Computed values

formula, space group, case, lab value, theory, remark, E_f [eV per atom]
BaGa2ZrO6, P4/mmm, -, -, PBEsol, -, -2.34
CrMoO6, P21/m, -, -, PBE, doubtful: it includes the strain energy of another functional's geometry, -1.66
B11 CuTi, -, -, "formation enthalpy = -22.2 kJ/mol (powder, calorimetry)", SCAN, doubtful: it includes the strain energy of another functional's geometry, -0.18
PbHgSe2, Cm, -, -, r2SCAN+rVV10, -, -0.31
Ru2Nb3N5, R-3m, -, -, PET-MAD-S 1.6 (machine-learned potential), -, -0.56
Be₃C₂Ge, "P6₃/mmc, hexagonal", -, -, PET-OMat-S (machine-learned potential), -, 0.48
AsIn₅PSb₃, "R3m, rhombohedral", -, -, PBE+D3(BJ), -, -0.06
RuFe2Ni, P4/mmm, -, -, PBE, -, 0.14
SSeSn, "Cm, monoclinic", "ordering with Cm symmetry, 50% of pairs unlike", -, PBE+D3(BJ), -, -0.44
AgSbTe2, R-3m, -, "AgSbTe2 (Fm-3m): formation enthalpy = -44.5 kJ/mol (298 K, EMF)", r2SCAN+rVV10, doubtful: it includes the strain energy of another functional's geometry, -0.10
copper(II) sulfide (CuS), "F4̄3m, cubic", -, CuS (P63/mmc): formation enthalpy = -53.1 kJ/mol (298 K), rev-vdW-DF2, -, -0.28
GaGe₂SbTe₅, "P3m1, trigonal", -, -, LDA, -, -0.12
Ga₄IrLa₂Pd₃, "P4mm, tetragonal", -, -, AM05, doubtful: it includes the strain energy of another functional's geometry, -0.76
N₈Si₃Ti₃, "Pm, monoclinic", -, -, WC, -, -1.45
Sc2InAlO6, P-6m2, -, -, MACE-MPA-0+D3(BJ) (machine-learned potential), -, -3.03
Hf₃N₄Ti, "Imm2, orthorhombic", -, -, PET-OMat-S (machine-learned potential), -, -1.73
TaNbC, P3m1, -, -, PET-OMat-S (machine-learned potential), -, -0.57
BiKO₆Ti₂, "Fm3̄m, cubic", -, -, MACE-MPA-0 (machine-learned potential), -, -2.47
Al5NP2As2, R3m, -, -, r2SCAN+rVV10, doubtful: it includes the strain energy of another functional's geometry, -0.61
KO₆ScTi₂, "Amm2, orthorhombic", -, -, r2SCAN, -, -3.20
In₂PSb, "P3m1, trigonal", -, -, PBE+D3, -, -0.15
N₃Th₂Zn, "Immm, orthorhombic", -, -, r2SCAN, -, -1.38
InGa2Al3As2P4, P1, -, -, PET-MAD-S 1.6 (machine-learned potential), -, -0.56
PtSnTh, "F4̄3m, cubic", -, -, SCAN, -, -1.31